Within r2SCAN meta-GGA, a (100) slab of WIrO₄ [No. 65] (t_film = 9.8 Å) is found to have a density of states within about 0.2 eV of the Fermi level of 0.587 states/eV per atom.
Within DFT-LDA, a neutral Te vacancy (VTe) (site 1 of 4) in diantimony tritelluride [No. 71] (30-atom supercell, Te-rich conditions) (remark: doubtful: it includes the strain energy of another functional's geometry) is found to have a formation energy of 1.12 eV.
Within DFT (PBE), NbVN2 [Pmma] is found to have a lattice constant a of 5.378 Å, a lattice constant b of 2.899 Å and a lattice constant c of 5.005 Å.
The (110) surface of zinc-blende GaAs [F-43m] (8.2 Å film) was studied in r2SCAN meta-GGA, where its calculated smallest direct gap equals 1.537 eV. Experiment gives bulk GaAs (zincblende, F-43m) a band gap of 1.42 eV (300 K, spectroscopic ellipsometry).
A (001) film of MnSe (about 10 Å thick) was studied in DFT (PBEsol), where its calculated band gap equals 0.00 eV.
The (10-11) surface of hexagonal La2O3 [P-3m1] (8.9 Å film) was studied in vdW-DF2, where its ionization potential equals 2.38 eV.
Within r2SCAN+SOC, ordered Mg₀.₅Zn₀.₅Hf₂N₃I [No. 139] (remark: doubtful: it includes the strain energy of another functional's geometry) is found to have a formation energy of -1.27 eV/atom.
Within DFT (PBEsol), zincblende zinc monoselenide [No. 216] is found to have a volume of 22.4 Å³/atom. When ZnSe (F-43m) is measured, the volume is 22.55 Å³/atom (diffraction).
Within MACE-MPA-0 (machine-learned potential), the (11-20) surface of BaTiNi2Sb2 [R3m] (8.5 Å film) is found to have a surface energy of 0.88 J/m2.
A (111) slab of fluorite-type cobalt disilicide (t_film = 15.3 Å) was studied in DFT (PBEsol), where its work function equals 5.14 eV. As measured, CoSi2 (Fm-3m) has a work function of 4.77 eV (photoemission in ultrahigh vacuum).
A neutral Ge vacancy (VGe) (next to 3 Ge and 1 Si) in GeSi₂ [No. 12] (72-atom supercell, Ge-rich conditions) was studied in MACE-MPA-0 (machine-learned potential), where its formation energy equals 2.15 eV.
Zn substituting for Sb in BiSbSeTe2 [R3m] (1 in 7) was studied in PBE+D3(BJ), where its calculated widest gap near the Fermi level equals 0.205 eV and its calculated gap between filled and empty levels equals 0.000 eV.
Within DFT (PBEsol), a (110) slab of FeGa [No. 221] (t_film = 10.2 Å) is found to have a work function of 4.64 eV.
GdYGe₂ [No. 38] was studied in r2SCAN meta-GGA, where its formation energy equals -0.95 eV/atom.
Within rigid-ion Morse (force field), the (110) surface of NiO [Fm-3m] (4.5 Å film) (remark: not the ground state) is found to have a surface energy of 2.10 J/m2.
Within PET-OMAD-S (machine-learned potential), a (110) slab of zincblende tantalum(IV) carbide (t_film = 17.0 Å) is found to have a surface energy of 2.50 J/m2. In the lab, TaC (phase not stated) shows a mean surface energy of 1.29 J/m² (1373 K).